When Ca5Cu2N4 (P4/ncc) is calculated with r2SCAN+rVV10, the bulk modulus is 74 GPa.
We ran HSE06 on spinel Cr2HgO4 and found that its birefringence at 193 nm on HSE06's bands is 0.000 and its refractive index at 193 nm on HSE06's bands is 2.27.
We ran HSE06 on Cu2GeTe2S (Cmc21) (temperature: 300) and found that its lattice thermal conductivity along c at 300 K by the Boltzmann equation in HSE06 is 4.46 W/(m K).
When DyTaO4 (C2/c) is calculated with HSE06 (remark: 4f levels left out), the computed band gap is 5.73 eV.
When Al3AgAs2Te2 (#115) is calculated with r2SCAN, the lattice thermal conductivity along a at 300 K by the Boltzmann equation in r2SCAN is 3.56 W/(m K), the lattice thermal conductivity along b at 300 K by the Boltzmann equation in r2SCAN is 3.56 W/(m K), the lattice thermal conductivity along c at 300 K by the Boltzmann equation in r2SCAN is 1.19 W/(m K), the free path beyond which half of the heat is carried at 300 K by the Boltzmann equation in r2SCAN is 14.7 nm, the mean lattice thermal conductivity with one isotope of each element at 300 K by the Boltzmann equation in r2SCAN is 2.79 W/(m K) and the share of the heat-carrying phonons' scattering that is by four-phonon collisions at 300 K by the Boltzmann equation in r2SCAN is 23.0 %.
We ran PBEsol on Ca5Si2Sb (I4/mcm) and found that its shear modulus is 32 GPa and its Young's modulus is 77 GPa.
When ThLa2S5 (#62) is calculated with r2SCAN, the volume is 24.4 Å³/atom.
We ran r2SCAN on the (001) surface of Ag3Mo3O9(AsO4) (P-1) and found that its surface energy is 0.34 J/m2.
When ScY2N3 (#164) is calculated with HSE06, the computed least direct gap is 1.63 eV.
When Sn2Lu2O7 (#227) is calculated with Slack's formula on r2SCAN's elastic constants, the lattice thermal conductivity at 300 K by Slack's formula is 9.8 W/(m K).
In the lab, BAsO4 (I-4) shows a volume of 11.26 Å³/atom (diffraction). We ran r2SCAN on cristobalite-type BAsO4 and found that its volume is 11.4 Å³/atom.
We ran r2SCAN on the Hg2CoLa6 (021) surface (#38) (NM calculation) and found that its surface energy is 0.80 J/m2.
When Ti3MgN4 (#65) is calculated with r2SCAN, the lowest plasma frequency of any direction is 4.98 eV, the highest plasma frequency of any direction is 5.12 eV, the plasma frequency along a is 5.12 eV, the plasma frequency along b is 4.98 eV, the plasma frequency along c is 5.07 eV and the root-mean-square Fermi velocity is 5.52 10⁵ m/s.
When ZnAlON (Pmc21) is calculated with r2SCAN, the bulk modulus is 172 GPa.
We ran r2SCAN on CoTe (P63/mmc) and found that its bulk modulus is 81 GPa.
We ran HSE06 on ZnLa2O4 (#62) and found that its lattice thermal conductivity in its best direction at 300 K by the Boltzmann equation in HSE06 is 4.34 W/(m K).
In experiments on SnRb2O2 (P212121), the volume is 24.10 Å³/atom (diffraction). When SnRb2O2 (#19) is calculated with r2SCAN+rVV10, the volume is 23.6 Å³/atom.
When As8S3 (R-3m) is calculated with Meep, on r2SCAN+D4, the wire-grid extinction ratio at 193 nm is 12.4 dB and the wire-grid transmittance at 193 nm is 29 %.
We ran r2SCAN on LaKSiSe4 (#4) and found that its net magnetic moment is 0.00 μB/atom.
When TiTaO4 (I41md) is calculated with r2SCAN+U, the largest atomic moment is 0.68 μB, the magnetisation is 0.00 T and the lead of parallel spins over the best other order is -2 meV per magnetic atom.
Measurements on Fe2SiO4 (Pnma) find an electronic permittivity of 3.5 (along b, 295 K, oscillator fit to polarized infrared reflectance). When Fe2SiO4 spinel is calculated with HSE06, on the structure from r2SCAN+U, the electronic permittivity is 3.86.
We ran r2SCAN+rVV10 on CsHoTe2 (R-3m) and found that its shear modulus is 19 GPa and its Young's modulus is 47 GPa.
We ran Boltzmann equation in the hybrid HSE06 on PtAgAsS2 (#36) (temperature: 300) and found that its mean lattice thermal conductivity at 300 K by the Boltzmann equation in HSE06 is 2.05 W/(m K), its lattice thermal conductivity in its worst direction at 300 K by the Boltzmann equation in HSE06 is 0.75 W/(m K), its ratio of the best direction's lattice thermal conductivity to the worst's at 300 K by the Boltzmann equation in HSE06 is 4.15, its mean width of the phonons, as a share of their frequency, at 300 K by the Boltzmann equation in HSE06 is 2.54 % and its share of the lattice thermal conductivity that is tunnelling between modes at 300 K by the Boltzmann equation in HSE06 is 4.45 %.
We ran HSE06 on Pt2MnSe6 (#12) and found that its computed band gap is 0.00 eV.